Simulation summary

formula  space group  method  remark  enthalpy of formation [eV atom⁻¹]  observed
tetragonal rubidium tetrachlorozincate (Rb₂ZnCl₄)  I4/mmm  HSE06 hybrid DFT  -  -1.74  -
orthorhombic InLa₆Tl₃  Pmm2  PET-MAD-S 1.6 (machine-learned potential)  -  -0.47  -
rhombohedral As₂Fr₄Zn  R-3m  PET-MAD-S 1.6 (machine-learned potential)  -  -0.50  -
hexagonal Cu₂Sc₃Sn₃  P-62m  PET-OMat-S (machine-learned potential)  -  -0.48  -
monoclinic ordered HfZrGe₀.₅Si₀.₅  C2  rev-vdW-DF2  -  -0.75  -
hexagonal N₂WZn  P6₃mc  r²SCAN+SOC  -  -0.42  -
tetragonal GeNiRu  P4/nmm  r2SCAN meta-GGA  -  -0.13  -
rhombohedral Bi₂S₄Sr  R-3m  r²SCAN+rVV10  -  -1.05  -
trigonal Hf₂Se₄Te₂V  P3m1  rVV10  -  -0.89  -
rhombohedral O₆Pb₂RuSr  R-3  r2SCAN meta-GGA  -  -1.55  -
In3PtSn8  Pm-3m  SevenNet-l3i5 (machine-learned potential)  -  -0.02  -
orthorhombic ordered Cd₀.₂Hg₀.₈Se  Imm2  BLYP  doubtful: it includes the strain energy of another functional's geometry  -0.35  -
rhombohedral Ag₂NiO₂  R-3m  r2SCAN meta-GGA  -  -0.60  -
cubic Ir₄N  Pm-3m  mBEEF  -  1.04  -
tetragonal Al₅CuY  P4/mmm  mBEEF  -  -0.31  -
monoclinic ordered CsAuZnTe₀.₅Se₁.₅  Cm  DFT-LDA  doubtful: it includes the strain energy of another functional's geometry  -0.64  -
orthorhombic iron platinum (FePt)  Pmma  DFT-LDA  doubtful: it includes the strain energy of another functional's geometry  -0.10  FePt (P4/mmm): formation enthalpy = -45.9 kJ/mol (give or take 0.02)
Ge2TeS2Se  Cm  optB88-vdW  doubtful: it includes the strain energy of another functional's geometry  -0.21  -
tetragonal Au₆HgPd  I4/mmm  PET-MAD-S 1.6 (machine-learned potential)  -  -0.05  -
K2MgSiTe4  I-4  DFT-LDA  -  -0.67  -
triclinic ordered AgIn₀.₅Al₀.₅SSe  P1  HSE06 hybrid DFT  -  -0.69  -
rhombohedral NaSbTe₂Zr₂  R-3m  BLYP  doubtful: it includes the strain energy of another functional's geometry  -0.83  -
rhombohedral GeMg₂Se₆Ti  R3  HSE06 hybrid DFT  -  -0.89  -
zinc-blende GaP  F-43m  DFT-LDA  -  -0.41  formation enthalpy = -101 kJ/mol, or -0.523 eV/atom